Calculated properties

tetragonal ordered HgS0.75Te0.25 (space group I-42m), atomic ordering with I-42m symmetry; SevenNet-l3i5 (machine-learned potential); mean atomic volume 29 A^3/atom
tetragonal LiBiHf2O6 (space group I-42m), 16 GPa; DFT (PBEsol); mean atomic volume 12 A^3/atom
fcc Ag; GFN1-xTB (tight binding); mean atomic volume 19 A^3/atom [measured: volume = 17.05 Å³/atom (293 K, diffraction)]
tetragonal PbSnO2Se (space group I4mm); MACE-MPA-0 (machine-learned potential); mean atomic volume 18 A^3/atom
trigonal ordered MoS1.5Se0.5 (space group P3m1), uniaxially strained by +0.5% along [1-100]; MACE-MPA-0+D3(BJ) (machine-learned potential); mean atomic volume 18 A^3/atom
rhombohedral ordered NiGe0.25Si0.75 (space group R3); DFT (PBE); mean atomic volume 12 A^3/atom
rhombohedral InF3 (space group R-3c), 12 GPa; r2SCAN meta-GGA; mean atomic volume 12 A^3/atom [measured: InF3 (R-3c) at ambient pressure: volume = 15.19 Å³/atom (diffraction)]
orthorhombic AuSn2Sb2 (space group C222), uniaxially strained by -1.5% along [100]; PET-OMat-S (machine-learned potential); mean atomic volume 27 A^3/atom
monoclinic In2Ga3Sb3N8 (space group Pm); rSCAN; mean atomic volume 15 A^3/atom
monoclinic BiSbI (space group Cm); DFT-LDA; mean atomic volume 34 A^3/atom
MgZn2-type HfAl2, +1% (0001) biaxial strain; r2SCAN meta-GGA; mean atomic volume 17 A^3/atom
WMoSTe3 (space group P3m1); rVV10; mean atomic volume 24 A^3/atom
rhombohedral MnBi2Se2Te2 (space group R3m); PBE+D3(BJ); mean atomic volume 28 A^3/atom
rhombohedral KNbO3 (space group R3m), +1% uniaxial strain along [11-20]; DFT (PBE); mean atomic volume 13 A^3/atom [measured: unstrained KNbO3 (P4mm): volume = 12.98 Å³/atom (diffraction)]
CoPtNi2Al4 (space group I4/mmm), -1.5% biaxial strain in the (001) plane; EAM (force field); mean atomic volume 13 A^3/atom
trigonal Y2CdSe4 (space group P3m1), 1.5 GPa; DFT (PBEsol); mean atomic volume 32 A^3/atom